Q: What does PBE+U give for spinel Cr2ZnSe4?
A: The a-axis length is 10.675 Å.
When Cr2ZnSe4 (Fd-3m) is measured, a = 10.443 Å (cubic).

Task: estimate the PBE+D3 result for VAg2I3O11 [Pbca].
Answer: a-axis length 7.105 Å, cell length b 34.990 Å and c 7.825 Å

Q: What does rev-vdW-DF2 give for hcp holmium?
A: The a-axis length is 3.548 Å and the c is 5.520 Å.
Experiment gives it a = 3.58, c = 5.62 Å (293 K).

Q: What does optB86b-vdW give for paraelectric antimony sulfoiodide [Pnma]?
A: The a-axis length is 8.527 Å, the cell length b is 4.081 Å and the c is 10.258 Å.
When it is measured, a = 8.533, b = 4.104, c = 10.142 Å (powder, 300 K, synchrotron XRD, on the paper's own axes).

Q: What does r²SCANh give for Cd4As2Br3 [Pa-3]?
A: The a-axis length is 12.750 Å.
In experiments on it, a = 12.625 Å (150 K, diffraction).

Task: estimate the DFT (r2SCAN) result for fluorite-type mercuric fluoride.
Answer: a-axis length 5.547 Å
In experiments on it, a = 5.54 Å (fluorite type).

Q: What does rev-vdW-DF2 give for rhombohedral perovskite cesium germanium bromide?
A: The a-axis length is 7.842 Å and the c is 9.815 Å.
In the lab, CsGeBr3 (R3m) shows a = 7.899, c = 9.998 Å (powder X-ray diffraction).

Task: estimate the r²SCAN+D4 result for sodium bromate [P213].
Answer: a-axis length 6.633 Å
Experimentally, NaBrO3 (P213) has a = 6.69 Å (NaClO3 type).

Q: What does BEEF-vdW give for B2 IrY?
A: The a-axis length is 3.443 Å.
Experimentally, it has a = 3.4 Å.

Q: What does B3LYP give for Nb2Cs3AsSe11 [Cc]?
A: The a-axis length is 16.019 Å, the cell length b is 14.845 Å, the c is 10.716 Å and the angle between the a and c axes is 96.62 °.

Task: estimate the r²SCAN+rVV10 result for weissbergite (TlSbS2) [P-1].
Answer: a-axis length 6.148 Å, cell length b 6.319 Å, c 11.780 Å, unit cell angle ∠(b, c) 101.37 °, angle between the a and c axes 97.60 ° and unit-cell parameter γ 104.03 °
As measured, it has a = 6.123, b = 6.293, c = 11.838 Å (on the paper's own axes).

Task: estimate the revTPSS result for pyrite-type ruthenium disulfide [Pa-3].
Answer: a-axis length 5.621 Å
When it is measured, a = 5.6 Å (pyrite, 298 K, X-ray diffraction).

Task: estimate the revPBE+D3 result for ilmenite sodium bismuthate [R-3].
Answer: a-axis length 5.631 Å and c 15.861 Å
In the lab, it shows a = 5.567, c = 15.989 Å (neutron powder diffraction).

Q: What does r²SCAN+D4 give for hexagonal close-packed zinc?
A: The a-axis length is 2.617 Å and the c is 4.759 Å.
In the lab, Zn (P63/mmc) shows a = 2.665, c = 4.946 Å (hexagonal).

Task: estimate the r²SCANh result for Ag8GeS6 [Pna21].
Answer: a-axis length 15.190 Å, cell length b 7.501 Å and c 10.624 Å
Experimentally, Ag8GeS6 (Pna21) has a = 15.147, b = 7.47, c = 10.585 Å (298 K, powder XRD, on the paper's own axes).

Q: What does BLYP give for Ti2GaN [P63/mmc]?
A: The a-axis length is 3.060 Å and the c is 13.412 Å.
Experimentally, it has a = 3.004 Å (hexagonal).